At the the RPA on the volume (on r²SCAN's orbitals) level, orthorhombic GaAu (Pnma, #62) shows a RPA equilibrium volume of 17.45 A^3/atom. When it is measured, the volume is 17.14 Å³/atom (diffraction). According to DFT-r2SCAN, a neutral sulfur-site vacancy (V_S) in monoclinic MgAg2GeS4 (Pc, #7) has a vacancy-induced change in total magnetic moment of 0.00 μ_B. At the r²SCAN+rVV10 level, trigonal Cu2BaGeS4 (P3121, #152) shows a magnetic moment per atom of 0.0 μ_B/atom. At the DD-r²SCANH with spin-orbit coupling level, K2SnSe3 (P-1) shows an offset of the lowest direct gap above the band gap computed with DD-r²SCANH of 0.00 eV. At the DFT (LDA) level, a (310)-oriented beta-Mn-type Al2Mo3C surface shows a vacuum work function of 4.6 eV. At the BEEF-vdW, on RPBE's structures level, a (110)-oriented L21 InCu2Lu surface shows an adsorption energy ΔE_ads of OH calculated with the BEEF-vdW functional of -1.67 eV, a Cl adsorption energy (BEEF-vdW) of -2.28 eV and a chlorine adsorption energy minus OH adsorption energy calculated with the BEEF-vdW functional of -0.62 eV. At the r²SCAN+U level, a (121)-oriented perovskite CrLuO3 surface (remark: with the H2O split) shows an E_ads(H2O) on a metal or metalloid ion of -2.32 eV and a CO adsorption energy minus H2O adsorption energy on a metal/metalloid cation of 1.47 eV. According to HSE06+TS (on r²SCAN+rVV10's structures), ZnN2H4Te (P21) (scheme: MBD-FI, parts: layers) has an exfoliation energy from HSE06 with the Tkatchenko–Scheffler correction of 26.5 meV/Å². According to r²SCAN, against HSE06's band edges, As on N's site in wurtzite AlN (P63mc) has a depth of the donor charge transition level from the CBM of 4.15 eV, an energy separation between the deepest defect level and the nearest band edge of 1.45 eV, a defect-related photoluminescence (PL) peak energy of 3.52 eV and a classical barrier for nonradiative carrier capture of 4.92 eV. According to r²SCAN+rVV10, orthorhombic Ag2SiS3 (Cmc21, #36) has a calculated density of 4.51 g cm⁻³, an E_compound − E_competing phases of 16 meV/atom and an atomization energy per atom of 3.85 eV/atom. Measurements on Ag2SiS3 (monoclinic, P21/c) find a density of 4.3988 g/cm³ (calculated from X-ray cell). At the DFT-r2SCAN level, ScFeCo2 (Fm-3m) shows a volume of 13 A^3/atom. According to the study of a defect (r²SCAN, against HSE06's band edges), Au on Zr's site in ZrO2 (Pca21) has a defect formation energy at mid-gap under the most favorable growth conditions of 2.49 eV. According to DFT-r2SCAN, orthorhombic Li2GeO3 (Cmc21, #36) has a ΔE_f of -2.1 eV/atom. According to DFT-r2SCAN, tetragonal Ag5Cu (P4/mmm, #123) has a volume of 16 A^3/atom. According to DFT-r2SCAN, orthorhombic AlZn5La2 (Cmcm, #63) has a modulus of rigidity of 37 GPa and a Young's modulus of 95 GPa. At the r²SCAN+rVV10 level, PrCrThN3 (Imm2) shows a modulus of rigidity of 114 GPa and a Young's modulus of 284 GPa. At the r²SCAN+rVV10 level, Bi2GaSe4 (R-3m) shows a calculated density of 7.21 g cm⁻³, an E_compound − E_competing phases of 144 meV/atom, an atomization energy per atom of 3.08 eV/atom and a DOS at the Fermi level of 0.40 per eV per atom. According to DFT-r2SCAN, a (10-14)-oriented rhombohedral Pd6Ca2Sb surface (R-3m, #166) has a vacuum work function of 4.2 eV. According to r²SCAN+U, MgMn2O(PO4)2 (Pnma) has a modulus of rigidity of 37 GPa and a Young's modulus of 94 GPa. According to r²SCAN+rVV10, a (101)-oriented tetragonal Zn2GeS4 surface (I-42m, #121) has an E_vac − E_CBM (semilocal DFT) of 3.67 eV and a semilocal ionisation potential IP = E_vac − E_V of 6.71 eV. According to r²SCAN+rVV10, Zn2GeSiP4 (I-4) has a volume of 19 A^3/atom. At the r²SCAN+rVV10 level, Sr2AlSbO6 (Fm-3m) shows a calculated density of 5.98 g cm⁻³, an E_compound − E_competing phases of -50 meV/atom and an atomization energy per atom of 5.59 eV/atom. At the r²SCAN+rVV10 level, tetragonal SnDy5Se4 (I4/m, #87) shows a Wulff shape elongation of 1, an equilibrium morphology flatness of 1.029, a weighted surface energy of the Wulff shape of 0.75 J m⁻², a nanoparticle formation energy (size 5 nm) of -1.680 eV/atom and an equilibrium morphology sphericity of 0.81. According to r²SCAN+rVV10, a (11-20)-oriented hexagonal AlTiZr surface (P63/mmc, #194) has a vacuum work function of 4.4 eV.